Simulation summary

C6CdTe4TlZr12 (space group P-6, #174) (pH: 7) was studied in a Pourbaix diagram (r²SCAN, with tabulated energies of ions and oxides), where its ΔG_pbx (pH 7, 1.23 V) equals 6.40 eV atom⁻¹, its atomic fraction lost to dissolution or gas evolution at pH 7 and 1.23 V (excluding O and H) equals 40 % and its volume ratio of oxygen-containing solid products to the parent phase at pH 7 and 1.23 V equals 1.2. Within a Pourbaix diagram (r²SCAN, with tabulated energies of ions and oxides), Ba16TiOsW6O40 (space group Cm) (pH: 7) is found to have a ΔG_pbx (pH 7, 1.23 V) of 0.26 eV atom⁻¹, an atomic fraction lost to dissolution or gas evolution at pH 7 and 1.23 V (excluding O and H) of 96 % and a volume ratio of oxygen-containing solid products to the parent phase at pH 7 and 1.23 V of 0.0. CaWO4 (space group I41/a) (pH: 7) was studied in a Pourbaix diagram (r²SCAN, with tabulated energies of ions and oxides), where its ΔG_pbx (pH 7, 1.23 V) equals 0.03 eV atom⁻¹, its atomic fraction lost to dissolution or gas evolution at pH 7 and 1.23 V (excluding O and H) equals 100 % and its volume ratio of oxygen-containing solid products to the parent phase at pH 7 and 1.23 V equals 0.0. Within a Pourbaix diagram (r²SCAN+rVV10, with tabulated energies of ions and oxides), Al6GeO48Si16Tc (space group P1, #1) (pH: 7) is found to have a ΔG_pbx (pH 7, 1.23 V) of 0.15 eV atom⁻¹, an atomic fraction lost to dissolution or gas evolution at pH 7 and 1.23 V (excluding O and H) of 58 % and a volume ratio of oxygen-containing solid products to the parent phase at pH 7 and 1.23 V of 0.4.